Computed values

r²SCAN+D3(BJ) run on Sc3In2AlN6 [Pmm2], Ti substituting for Sc (site 2 of 3), 1 in 12 (remark: doubtful: the moment doesn't fit the electron count, so bands are partly filled on this k-mesh) finished: net spin magnetisation per cell = 0.704 μ_B, largest local spin magnetic moment μ_spin = 0.284 μ_B
v2-sregTM run on La2Mg3Sr(110) surface [#123], 5.6 Å film finished: work function φ = 3.21 eV
HSE12s run on wurtzite indium arsenide finished: theoretical Eg = 0.51 eV [lab value: InAs (wurtzite, P63mc): band gap 0.48 eV (nanostructure, 10 K, polarized photocurrent spectroscopy)]
r²SCAN run on IrRb2F6 [#225] finished: largest local spin magnetic moment μ_spin = 0.716 μ_B
SevenNet-0+D3(BJ) (machine-learned potential) run on Cu4Ge2Se5S [#1] finished: compression modulus = 70 GPa
PBEsol+DMFT run on CrTiN(100) surface [#129], 5.9 Å film finished: largest local d moment surviving at long times in the paramagnet = 1.640 μ_B, largest equal-time local magnetic moment of any d shell = 2.584 μ_B, quasiparticle mass enhancement = 2.151
r²SCAN+rVV10 run on Zn5BeS3Se3 [#8], point defect Be(i)[0], 36-atom cell, from the pure elements (remark: doubtful: it includes the strain energy of another functional's geometry) finished: E_f = 3.10 eV
HSE12 run on Pt6Ni5Al [C2/m], (100) surface, 6.5 Å film finished: net magnetization = 0.69 Bohr magnetons per atom
r²SCAN+SOC run on LaB2C [#166], point defect B(C)[0], 48-atom cell finished: average DOS within approximately ±0.4 eV of the Fermi level = 0.278 states/eV per atom
HSE06 run on In5Ti2, film, in (100) orientation,, about 10 Å thick, with Ga for the outermost In finished: average DOS within approximately ±0.2 eV of the Fermi level = 0.374 states/eV per atom, spin polarization near the Fermi level = -6.74 %, largest local spin magnetic moment μ_spin = 1.317 μ_B
MACE-MPA-0 (machine-learned potential) run on CoCr5Mn3 [#44] finished: formation energy per atom = 0.05 eV/atom
PBEsol run on tetragonal strontium molybdate, point defect Ni(Mo), 1 in 4 finished: net spin magnetisation per cell = 4 μ_B, largest local spin magnetic moment μ_spin = 1.470 μ_B
LDA run on Sb4S3SeTe2 [R3m] (remark: doubtful: it includes the strain energy of another functional's geometry) finished: formation energy per atom = -0.24 eV/atom
r²SCAN+D3(BJ) run on PdNb2S6 [C2/m], Cl substituting for S (site 1 of 3), 16.7% Cl finished: unit cell dimension a = 11.90 Å, cell length b = 3.276 Å, unit-cell edge length c = 9.885 Å, average nearest-neighbor distance at the 3-coordinate dopant site = 2.542 Å, per-atom volume change ΔV/V0 = 0.913 %
PBEsol run on InHg10Ba3 [#12], point defect Ag(Hg) (10-fold site), 1 in 20 finished: substitutional energy = 0.46 eV
DD-RSH-CAM run on anti-PbCl2-type cesium sulfide, point defect Kr(i)[0], 48-atom cell finished: theoretical largest spacing between adjacent energy levels near the Fermi level = 4.148 eV, theoretical HOMO-LUMO gap = 4.148 eV
r²SCAN run on Ag12CuIn3 [P4/mmm] (remark: doubtful) finished: average DOS within approximately ±0.4 eV of the Fermi level = 0.296 states/eV per atom
vdW-DF-cx run on ZnRu5Nb4 [#123] finished: average DOS within approximately ±0.4 eV of the Fermi level = 1.020 states/eV per atom
AM05 run on CoBaSi2, film, in (100) orientation,, about 10 Å thick (on the ordered crystal's own axes), with Sr for the outermost Ba finished: work function φ = 3.02 eV
MACE-MPA-0 (machine-learned potential) run on cubic perovskite NbBaO3 [#221], point defect Na(Nb), 1 in 8 finished: substitutional energy = 0.06 eV
r²SCAN run on Pd5Ti2(001) surface [#15], 3.5 Å film finished: average DOS within approximately ±0.2 eV of the Fermi level = 0.742 states/eV per atom
PBEsol run on YIr3 [C2/m], (100) surface, 8.6 Å film finished: work function φ = 4.49 eV
r²SCAN+SOC run on In3Pt2Sr(110) surface [#63], 6.7 Å film (remark: doubtful) finished: average DOS within approximately ±0.2 eV of the Fermi level = 0.479 states/eV per atom
r²SCAN run on Fe4GaAl5 [P4/mmm], (110) surface, 6.2 Å film finished: average DOS within approximately ±0.2 eV of the Fermi level = 0.553 states/eV per atom, spin polarization near the Fermi level = -46.46 %, largest local spin magnetic moment μ_spin = 2.517 μ_B
PET-OMat-S (machine-learned potential) run on HfTiPdCu [P4mm] finished: c44 = 81.24 GPa, isotropic Poisson ratio (VRH) = 0.301, vL (polycrystal) = 4.615 km/s, polycrystalline shear wave velocity = 2.463 km/s, Debye characteristic temperature from elastic data = 322.9 K
optB88-vdW run on LiAg3Cl4 [I-42m], S substituting for Cl, 6.25% S (remark: doubtful) finished: net spin magnetisation per cell = 0.332 μ_B, largest local spin magnetic moment μ_spin = 0.115 μ_B
PBEsol run on Y2IrSi2 [P4/mbm] finished: formation energy per atom = -1.01 eV/atom
r²SCAN run on AlCo8(100) surface [#139], 11.1 Å film finished: mean nearest-neighbor separation = 2.389 Å, slab thickness between the outermost nuclei = 9.773 Å, shortest interatomic contact = 2.327 Å
r²SCAN run on Ba4PBr5 [#71] (remark: doubtful) finished: hole effective mass (harmonic mean over directions) = 2.821 m₀
PBEsol run on Hg3ZnSe4 [I-42m] finished: lowest optical-branch frequency at the BZ center (negative for an imaginary mode) = 23.01 cm-1
HSE06 run on Cs2PuO2Cl4 [C2/m], (001) surface, 17.7 Å film finished: largest local spin magnetic moment μ_spin = 1.674 μ_B
r²SCAN+rVV10 run on Pb2Cd2RbCs3 [#6], point defect V(Cs)[0] (site 3 of 3), 32-atom cell finished: net spin magnetisation per cell = 1 μ_B, largest local spin magnetic moment μ_spin = 0.096 μ_B